When NaLiTa2O6 (No. 146) is calculated with DFT (LDA) (remark: doubtful: it includes the strain energy of another functional's geometry), the formation energy referenced to the R-3 phases of LiTaO3 and NaTaO3 is 8.330 meV per atom.
We ran r²SCAN+rVV10 on a sheet of MgZnI4 (P2/m) (2 layers) and found that its electron affinity χ is 4.1 eV.
When the Heusler VCo2Si(110) surface (8.0 Å thick layer) is calculated with RPBE (remark: doubtful: it includes the strain energy of another functional's geometry), the E_surf is 1.9 J m⁻².
When ordered In0.4Al0.6As (No. 44) is calculated with DFT-PBEsol, the volume per atom is 25 A^3/atom.
We ran PBE+D3(BJ) on a Cl-for-S substitution in WSSe (No. 164) (1 in every 8 substituted) (remark: doubtful) and found that its net spin magnetisation per cell is 0.196 μ_B and its largest single-site spin moment (m_max) is 0.038 μ_B.
We ran GFN1-xTB (tight binding) on a neutral native Ge interstitial in ordered Ge0.375Si0.625 (No. 160) (32-atom supercell) and found that its calculated energy separation between the highest filled and lowest empty states is 0.000 eV.
When a Bi-for-Sn substitution in ordered Sn0.25Si0.75C (No. 156) (1 in every 4 substituted) is calculated with PBE+D3, the calculated energy separation between the highest filled and lowest empty states is 0.000 eV.
When the GeSi2C2Sn(010) surface (No. 8) (5.1 Å thick layer) is calculated with SevenNet-0 (machine-learned potential), the E_surf is 0.9 J m⁻².
We ran DFT (r2SCAN) on Li2CuP (No. 194) and found that its unit-cell parameter a is 3.997 Å and its length of lattice vector c is 7.728 Å. In experiments on Li2CuP (P63/mmc), a = 4.048, c = 7.709 Å (150 K, diffraction).
We ran HSE06@PBE on the In2Si2O7(110) surface (No. 12) (10.4 Å thick layer) and found that its ionization potential (IP) is 8.7 eV.
When the (100) surface of CoB (Pnma) (10.2 Å film) is calculated with DFT-PBE, the WF is 4.3 eV.
We ran PBE+D3(BJ) on a 2D slab of VPBr (No. 186) (N = 2 layers) and found that its nearest-neighbor distance averaged over all atoms is 2.424 Å, its thickness d from the bottommost to the topmost atom is 9.041 Å and its avg. interlayer spacing is 5.902 Å.